Simulation summary

## rocksalt scandium monosulphide (Fm3̄m, #225)
PBEsol results
mean atomic volume: 17.0 Å^3/atom
expt.: volume 17.23 Å³/atom (diffraction)

## SnCdO2 (P4/nmm)
PBE+D3 results
mean atomic volume: 16.9 Å^3/atom

## Zn6SeSTe4 (C222)
PBE results
mean atomic volume: 26.8 Å^3/atom

## Ge₉Si₇ (P3m1, #156)
Tersoff (force field) results
mean atomic volume: 21.4 Å^3/atom

## WTaCSi (C2/m, #12)
SCAN results
mean atomic volume: 12.8 Å^3/atom

## LiAg2H6 (P321), -3% biaxial strain in the (10-10) plane
SevenNet-0 (machine-learned potential) results
mean atomic volume: 9.3 Å^3/atom

## HfZrO₄ (hafnium zirconate) (P2₁, #4)
PBEsol results
mean atomic volume: 11.5 Å^3/atom

## intermetallic Ga₂HgSn (Cm, #8)
r²SCAN results
mean atomic volume: 22.5 Å^3/atom

## Li2GaAlO4 (C2/m), -3% biaxial strain in the (010) plane
PBEsol results
mean atomic volume: 8.1 Å^3/atom

## ZnMgGe₂O₆ (R3, #146)
PBEsol results
mean atomic volume: 9.9 Å^3/atom

## AlNbO₄ (aluminum orthoniobate) (P4̄m2, #115), external pressure of 6 GPa
optB88-vdW results
mean atomic volume: 9.7 Å^3/atom

## LiGaCl₄ (lithium tetrachlorogallate) (C2/m, #12), uniaxially strained by -3% along [010]
PET-OMat-S+D3(BJ) (machine-learned potential) results
mean atomic volume: 20.7 Å^3/atom

## intermetallic AlCu (P6₃/mmc, #194)
rVV10 results
mean atomic volume: 15.7 Å^3/atom
expt.: AlCu (C2/m): volume 14.03 Å³/atom (diffraction)

## HgCdSeTe (P3m1, #156)
PBE+D3(BJ) results
mean atomic volume: 32.2 Å^3/atom

## magnesium platinum oxide MgPtO₂ (R3̄m, #166)
PBEsol results
mean atomic volume: 11.3 Å^3/atom

## zinc hafnium oxide ZnHfO₃ (R3c, #161)
PBEsol results
mean atomic volume: 11.5 Å^3/atom